Formula; Symmetry; Functional; Calculated band gap [eV]; lab value
As3O8Tl; C2/c; HSE06; 5.09; -
Al24LaN32Sc7; Cmm2; r2SCANh; 3.63; -
CMgN2; R-3m; HSE06; 5.08; -
CsN2Ta; I-42d; DD-r2SCANH with spin-orbit coupling; 3.60; CsN2Ta (Fd-3m): band gap = 2.2 eV (powder, diffuse reflectance)